DFT results

Q: What does PBE+D3(BJ) give for YOI (space group P4/nmm)?
A: The mean atomic volume is 23 Å³ per atom.

Q: What does LDA (VWN) give for Co2GeSi (space group P21) (+4.5% shear strain between [001] and [010])?
A: The calculated bandgap is 0.0 eV.

Task: estimate the GFN1-xTB (tight binding) result for Ge1 Si1 (space group No. 8) (biaxially strained by +1.6% in the (010) plane, cell otherwise fixed).
Answer: E_strain 6.406 meV atom⁻¹ and mean in-plane normal stress in the tension-positive convention 2.652 GPa

Task: estimate the LDA result for In1 N5 Sc4 (space group No. 166).
Answer: hole effective mass mh* harmonically averaged over directions 0.383 m_e

Q: What does MACE-MPA-0 (machine-learned potential) give for a sheet of Mo1 Te4 W1 (uniaxial ε = +2% along the shortest lattice translation)?
A: The E_strain is 2.523 meV atom⁻¹ and the uniaxial membrane stress (negative in compression) is 1.083 N/m.

Task: estimate the rev-vdW-DF2 result for Al4 S1 Se3 (space group No. 156).
Answer: electron effective mass 0.79 m_e

Q: What does PBE give for Al1 Ga1 In1 O6 Sc1 (space group No. 146) (-3% isotropic strain within the (0001) plane)?
A: The lattice parameter a is 5.060 Å, the c lattice constant is 14.08 Å, the density is 5.626 g/cm3, the mean nearest-neighbor separation is 1.937 Å, the shortest Sc nearest-neighbour distance is 2.043 Å and the distance from scandium to the furthest atom in its first coordination sphere is 2.164 Å.

Q: What does PBE give for Nb1 Si4 Zr1 (space group No. 22) (remark: doubtful: it includes the strain energy of another functional's geometry)?
A: The enthalpy of formation is -0.6 eV per atom.

Q: What does SCAN give for Cu3SiTe (space group Pmmm) (remark: doubtful: it includes the strain energy of another functional's geometry)?
A: The enthalpy of formation is 0.4 eV per atom.

Q: What does PET-OMat-S (machine-learned potential) give for TiWCu2 (space group P4/mmm)?
A: The enthalpy of formation is 0.2 eV per atom.

Task: estimate the HSE06@PBE result for Ge1 O8 Si2 Sn1 (space group No. 5).
Answer: calculated direct gap Eg,dir 5.160 eV

Q: What does PBE give for Mg1 Se1 Sn1 Te1 (space group No. 156) (in the unit cell of PbMgSeTe) (remark: without LO-TO splitting)?
A: The maximum zone-center phonon frequency (no LO-TO splitting) is 244 cm⁻¹.

Task: estimate the PBEsol result for wurtzite BN (+1% isotropic strain within the (112̄0) plane).
Answer: lowest optical-branch frequency at the BZ center (negative for an imaginary mode) 465.8 cm⁻¹ and average ε∞ 4.666
Experiment gives unstrained BN (zincblende, F-43m) an electronic permittivity of 4.46 (300 K).

Task: estimate the HSE03 result for stannite-type Cu₂FeSnSe₄ (+1.5% isotropic strain within the (001) plane).
Answer: net magnetic moment μ 0.0 μ_B/atom

Task: estimate the PBE+D3(BJ) result for Pt1 S4 W1 (space group No. 187) (-1% isotropic strain within the (0001) plane).
Answer: mean atomic volume 18 Å³ per atom

Q: What does SCAN give for Cu2 Ir1 (space group No. 164)?
A: The electronic density of states near the Fermi level (within about 0.2 eV) is 0.659 states/eV per atom and the ⟨vF⟩ is 4.405 10⁵ m/s.

Q: What does GFN1-xTB (tight binding) give for WMo3S8 (space group Cmcm) (remark: doubtful: it relaxed to a cell whose proportions differ from the given one's by over 8%)?
A: The hole effective mass mh* harmonically averaged over directions is 0.914 m_e, the G_VRH is 27.81 GPa, the Young's modulus (Voigt–Reuss–Hill average) is 71.49 GPa, the ω_max(Γ) of the simulation cell is 421.7 cm⁻¹, the configurational energy (Pmm2 ordering taken as zero) is -0.256 meV atom⁻¹ and the VRH Poisson's ratio is 0.285.

Task: estimate the PBE result for Ge1 O4 Si1 (space group No. 82).
Answer: calculated direct gap Eg,dir 4.656 eV

Q: What does PBE give for O6 Pb1 Sr1 Ti2 (space group No. 99)?
A: The enthalpy of formation is -2.7 eV per atom.

Q: What does SevenNet-l3i5 (machine-learned potential) give for Cs4 F12 Pt1 Ru1 (space group No. 164)?
A: The lowest optical-branch frequency at the BZ center (negative for an imaginary mode) is 28.13 cm⁻¹.

Task: estimate the PBE result for Ca3Co3Cu5Sn4 (space group Cc).
Answer: mean atomic volume 18 Å³ per atom

Task: estimate the r2SCAN result for Mn1 Pt1 (space group No. 123) (remark: not the ground state).
Answer: electronic density of states near the Fermi level (within about 0.2 eV) 0.231 states/eV per atom, ⟨vF⟩ 10.29 10⁵ m/s, degree of spin polarisation around EF -5.16 % and maximum spin magnetic moment on a single atom 4.110 μB
Experiment gives it an ordered moment of 4.3 μB (for Mn, neutron diffraction).

Task: estimate the rev-vdW-DF2 result for NbMo2ReS8 (space group P3m1) (+1.5% biaxial strain in the (0001) plane) (remark: doubtful).
Answer: maximum spin magnetic moment on a single atom 0.307 μB

Q: What does PBE+D3(BJ)-ATM give for C1 F1 K1 O3 Sr1 (space group No. 187) (remark: without LO-TO splitting)?
A: The maximum zone-center phonon frequency (no LO-TO splitting) is 1406 cm⁻¹.

Task: estimate the PBE result for WVO4 (space group Cmmm) (-2% uniaxial strain along [100]).
Answer: net magnetic moment μ 0.0 μ_B/atom

Q: What does PBE+D3(BJ) give for ZrSiTe (space group P4/nmm) (+1% biaxial strain in the (100) plane)?
A: The c lattice constant is 9.006 Å, the density is 6.570 g/cm3, the mean nearest-neighbor separation is 2.780 Å, the shortest Zr nearest-neighbour distance is 2.800 Å, the distance from zirconium to the furthest atom in its first coordination sphere is 2.907 Å and the strain along the (100) plane normal is -0.569 %.
Measurements on unstrained ZrSiTe (P4/nmm) find a = 3.7, c = 9.51 Å. Measurements on unstrained ZrSiTe (tetragonal, P4/nmm) find a density of 6.309 g/cm³ (X-ray density from lattice parameters).

Task: estimate the PBE+D3(BJ) result for SnPtS4 (space group P3m1).
Answer: electron effective mass 0.55 m_e

Q: What does RPBE give for LaAg2In (space group Fm-3m) (+2.25% biaxial strain in the (110) plane)?
A: The electronic density of states near the Fermi level (within about 0.2 eV) is 0.421 states/eV per atom and the ⟨vF⟩ is 5.792 10⁵ m/s.

Q: What does r²SCAN+D3(BJ) give for Ga6 Na1 Sr1 (space group No. 123)?
A: The electronic density of states near the Fermi level (within about 0.2 eV) is 0.390 states/eV per atom.

Task: estimate the PBE result for Bi1 Cr1 Mo1 Sb3 (space group No. 6).
Answer: electronic density of states near the Fermi level (within about 0.2 eV) 0.768 states/eV per atom, degree of spin polarisation around EF -26.24 % and maximum spin magnetic moment on a single atom 2.565 μB

Task: estimate the PBEsol result for Co8 Nb2 Ta1 Ti1 (space group No. 156).
Answer: electronic density of states near the Fermi level (within about 0.4 eV) 1.437 states/eV per atom, degree of spin polarisation around EF -6.71 % and maximum spin magnetic moment on a single atom 0.557 μB

Q: What does PBE give for a sheet of O2 W1?
A: The EA is 5.1 eV.